Computed values

When ZrHfCN (P4/mmm, No. 123) is calculated with PET-OMat-S (machine-learned potential), the volume is 12.3 Å³ per atom. When TaAl (P-3m1) is calculated with SevenNet-l3i5 (machine-learned potential), the volume is 17.4 Å³ per atom. When 3C-SiC is calculated with EDIP (force field), the volume is 10.4 Å³ per atom. Experiment gives it a volume of 10.35 Å³/atom (diffraction). We ran PBEsol on fluorite-type AuGa₂ (+1.5% biaxial strain in the (001) plane) and found that its volume is 19.0 Å³ per atom. Experimentally, unstrained AuGa2 (Fm-3m) has a volume of 18.57 Å³/atom (diffraction). We ran SevenNet-l3i5+D3(BJ) (machine-learned potential) on InGaN₂ (P4̄m2, No. 115) (-2% biaxial strain in the (110) plane) and found that its volume is 13.3 Å³ per atom. We ran PET-OMAD-S (machine-learned potential) on hcp Cd and found that its volume is 21.0 Å³ per atom. In experiments on Cd (P63/mmc), the volume is 21.59 Å³/atom (diffraction). We ran PBEsol on InB3N4 (P-43m) (-0.75% biaxial strain in the (001) plane) and found that its volume is 7.9 Å³ per atom. We ran LDA on Ag (Fm-3m) and found that its volume is 16.1 Å³ per atom. Experimentally, it has a volume of 16.87 Å³/atom (diffraction).